DFT results

1. CaFe2O4-type Y<sub>2</sub>SrO<sub>4</sub>: DFT-r2SCAN lattice thermal conductivity along a at 300 K by the Boltzmann equation in r2SCAN 3.09 W/(m K), lattice thermal conductivity along b at 300 K by the Boltzmann equation in r2SCAN 7.18 W/(m K), lattice thermal conductivity along c at 300 K by the Boltzmann equation in r2SCAN 2.91 W/(m K), free path beyond which half of the heat is carried at 300 K by the Boltzmann equation in r2SCAN 18.9 nm, mean lattice thermal conductivity with one isotope of each element at 300 K by the Boltzmann equation in r2SCAN 4.40 W/(m K), share of the heat-carrying phonons' scattering that is by four-phonon collisions at 300 K by the Boltzmann equation in r2SCAN 10.9 %; vs measured: thermal conductivity 7.6 W/(m K) (polycrystal, 300 K, 98.8% dense, laser flash), thermal conductivity 7.6 W/(m K) (polycrystal, 99% dense, 300 K, laser flash with DSC heat capacity)
2. ZnGa2SiAs4 (space group I-42m): DFT-r2SCAN lattice thermal conductivity along a at 300 K by the Boltzmann equation in r2SCAN 25.02 W/(m K), lattice thermal conductivity along b at 300 K by the Boltzmann equation in r2SCAN 25.02 W/(m K), lattice thermal conductivity along c at 300 K by the Boltzmann equation in r2SCAN 24.38 W/(m K), free path beyond which half of the heat is carried at 300 K by the Boltzmann equation in r2SCAN 258.2 nm, mean lattice thermal conductivity with one isotope of each element at 300 K by the Boltzmann equation in r2SCAN 25.49 W/(m K), share of the heat-carrying phonons' scattering that is by four-phonon collisions at 300 K by the Boltzmann equation in r2SCAN 9.1 %
3. Al<sub>6</sub>Ge<sub>5</sub> (space group No. 167): DFT-r2SCAN lattice thermal conductivity along a at 300 K by the Boltzmann equation in r2SCAN 6.21 W/(m K), lattice thermal conductivity along b at 300 K by the Boltzmann equation in r2SCAN 6.21 W/(m K), lattice thermal conductivity along c at 300 K by the Boltzmann equation in r2SCAN 7.02 W/(m K), free path beyond which half of the heat is carried at 300 K by the Boltzmann equation in r2SCAN 204.7 nm, mean lattice thermal conductivity with one isotope of each element at 300 K by the Boltzmann equation in r2SCAN 6.58 W/(m K), share of the heat-carrying phonons' scattering that is by four-phonon collisions at 300 K by the Boltzmann equation in r2SCAN 8.7 %
4. Al<sub>2</sub>InP<sub>3</sub> (space group No. 9): DFT-r2SCAN lattice thermal conductivity along a at 300 K by the Boltzmann equation in r2SCAN 25.40 W/(m K), lattice thermal conductivity along b at 300 K by the Boltzmann equation in r2SCAN 21.69 W/(m K), lattice thermal conductivity along c at 300 K by the Boltzmann equation in r2SCAN 26.18 W/(m K), free path beyond which half of the heat is carried at 300 K by the Boltzmann equation in r2SCAN 541.6 nm, mean lattice thermal conductivity with one isotope of each element at 300 K by the Boltzmann equation in r2SCAN 24.44 W/(m K), share of the heat-carrying phonons' scattering that is by four-phonon collisions at 300 K by the Boltzmann equation in r2SCAN 6.0 %
5. ZnNa<sub>4</sub>P<sub>2</sub> (space group No. 166): r2SCAN+rVV10 lattice thermal conductivity along a at 300 K by the Boltzmann equation in r2SCAN 2.77 W/(m K), lattice thermal conductivity along b at 300 K by the Boltzmann equation in r2SCAN 2.77 W/(m K), lattice thermal conductivity along c at 300 K by the Boltzmann equation in r2SCAN 2.19 W/(m K), free path beyond which half of the heat is carried at 300 K by the Boltzmann equation in r2SCAN 16.2 nm, mean lattice thermal conductivity with one isotope of each element at 300 K by the Boltzmann equation in r2SCAN 2.59 W/(m K), share of the heat-carrying phonons' scattering that is by four-phonon collisions at 300 K by the Boltzmann equation in r2SCAN 9.0 %
6. Mg2TaN3 (space group Cmc21): DFT-r2SCAN lattice thermal conductivity along a at 300 K by the Boltzmann equation in r2SCAN 30.89 W/(m K), lattice thermal conductivity along b at 300 K by the Boltzmann equation in r2SCAN 32.52 W/(m K), lattice thermal conductivity along c at 300 K by the Boltzmann equation in r2SCAN 38.45 W/(m K), free path beyond which half of the heat is carried at 300 K by the Boltzmann equation in r2SCAN 179.2 nm, mean lattice thermal conductivity with one isotope of each element at 300 K by the Boltzmann equation in r2SCAN 34.71 W/(m K), share of the heat-carrying phonons' scattering that is by four-phonon collisions at 300 K by the Boltzmann equation in r2SCAN 2.2 %
7. SnNaN (space group No. 186): r2SCAN+rVV10 lattice thermal conductivity along a at 300 K by the Boltzmann equation in r2SCAN 21.30 W/(m K), lattice thermal conductivity along b at 300 K by the Boltzmann equation in r2SCAN 21.30 W/(m K), lattice thermal conductivity along c at 300 K by the Boltzmann equation in r2SCAN 4.56 W/(m K), free path beyond which half of the heat is carried at 300 K by the Boltzmann equation in r2SCAN 44.2 nm, mean lattice thermal conductivity with one isotope of each element at 300 K by the Boltzmann equation in r2SCAN 17.33 W/(m K), share of the heat-carrying phonons' scattering that is by four-phonon collisions at 300 K by the Boltzmann equation in r2SCAN 12.3 %
8. InMgAgTe<sub>3</sub> (space group No. 8): r2SCAN+rVV10 lattice thermal conductivity along a at 300 K by the Boltzmann equation in r2SCAN 1.56 W/(m K), lattice thermal conductivity along b at 300 K by the Boltzmann equation in r2SCAN 1.88 W/(m K), lattice thermal conductivity along c at 300 K by the Boltzmann equation in r2SCAN 1.61 W/(m K), free path beyond which half of the heat is carried at 300 K by the Boltzmann equation in r2SCAN 50.0 nm, mean lattice thermal conductivity with one isotope of each element at 300 K by the Boltzmann equation in r2SCAN 1.69 W/(m K), share of the heat-carrying phonons' scattering that is by four-phonon collisions at 300 K by the Boltzmann equation in r2SCAN 32.2 %
9. SnCaI<sub>4</sub> (space group No. 12): r2SCAN+rVV10 lattice thermal conductivity along a at 300 K by the Boltzmann equation in r2SCAN 0.57 W/(m K), lattice thermal conductivity along b at 300 K by the Boltzmann equation in r2SCAN 1.49 W/(m K), lattice thermal conductivity along c at 300 K by the Boltzmann equation in r2SCAN 1.18 W/(m K), free path beyond which half of the heat is carried at 300 K by the Boltzmann equation in r2SCAN 11.3 nm, mean lattice thermal conductivity with one isotope of each element at 300 K by the Boltzmann equation in r2SCAN 1.03 W/(m K), share of the heat-carrying phonons' scattering that is by four-phonon collisions at 300 K by the Boltzmann equation in r2SCAN 16.8 %
10. InSbO<sub>4</sub> (space group No. 14): DFT-r2SCAN lattice thermal conductivity along a at 300 K by the Boltzmann equation in r2SCAN 20.32 W/(m K), lattice thermal conductivity along b at 300 K by the Boltzmann equation in r2SCAN 19.18 W/(m K), lattice thermal conductivity along c at 300 K by the Boltzmann equation in r2SCAN 22.28 W/(m K), free path beyond which half of the heat is carried at 300 K by the Boltzmann equation in r2SCAN 63.8 nm, mean lattice thermal conductivity with one isotope of each element at 300 K by the Boltzmann equation in r2SCAN 21.48 W/(m K), share of the heat-carrying phonons' scattering that is by four-phonon collisions at 300 K by the Boltzmann equation in r2SCAN 4.5 %
11. Mg<sub>4</sub>CsP<sub>3</sub> (space group No. 123): DFT-r2SCAN lattice thermal conductivity along a at 300 K by the Boltzmann equation in r2SCAN 4.71 W/(m K), lattice thermal conductivity along b at 300 K by the Boltzmann equation in r2SCAN 4.71 W/(m K), lattice thermal conductivity along c at 300 K by the Boltzmann equation in r2SCAN 1.13 W/(m K), free path beyond which half of the heat is carried at 300 K by the Boltzmann equation in r2SCAN 12.0 nm, mean lattice thermal conductivity with one isotope of each element at 300 K by the Boltzmann equation in r2SCAN 3.59 W/(m K), share of the heat-carrying phonons' scattering that is by four-phonon collisions at 300 K by the Boltzmann equation in r2SCAN 16.6 %
12. GaAgSeS (space group No. 9): DFT-r2SCAN lattice thermal conductivity along a at 300 K by the Boltzmann equation in r2SCAN 0.77 W/(m K), lattice thermal conductivity along b at 300 K by the Boltzmann equation in r2SCAN 0.69 W/(m K), lattice thermal conductivity along c at 300 K by the Boltzmann equation in r2SCAN 0.80 W/(m K), free path beyond which half of the heat is carried at 300 K by the Boltzmann equation in r2SCAN 6.2 nm, mean lattice thermal conductivity with one isotope of each element at 300 K by the Boltzmann equation in r2SCAN 0.74 W/(m K), share of the heat-carrying phonons' scattering that is by four-phonon collisions at 300 K by the Boltzmann equation in r2SCAN 27.9 %